Simulation summary

formula & space group & functional & cell volume per atom [Å³ per atom] & measured \\
\hline
BaSr$_{3}$Se$_{3}$Te & Immm, no. 71 & HSE06 hybrid DFT & 34.2 & - \\
V$_{3}$B$_{2}$ & P4/mbm, no. 127 & r2SCAN meta-GGA & 9.8 & volume = 10.02 Å³/atom (diffraction) \\
Cs$_{3}$KNa$_{2}$P$_{3}$H$_{3}$ & R3, no. 146 & HSE06 hybrid DFT & 29.3 & - \\
hcp Ni & P63/mmc & r2SCAN meta-GGA & 10.6 & Ni (Fm-3m): volume = 10.94 Å³/atom (diffraction) \\
Mn$_{4}$PAs$_{3}$ & Pm, no. 6 & GGA-PBEsol & 13.0 & - \\
Cu$_{2}$SiS$_{3}$ & Imm2, no. 44 & GGA-PBEsol & 17.1 & - \\
Ti5AlSn2 & I4/mcm & r2SCAN meta-GGA & 18.0 & - \\
Ga$_{2}$Ge$_{2}$O$_{7}$ & P2$_{1}$/c, no. 14 & r²SCAN+D3(BJ)-ATM & 11.8 & - \\